First-principles data

Crystal  Space group  Method  Volume [Å³/atom]  experiment
full-Heusler Ni2HfSn  Fm-3m  DFT (PBEsol)  15  volume = 15.19 Å³/atom (diffraction)
Fe6CoGe  R-3m  DFT (r2SCAN)  12  -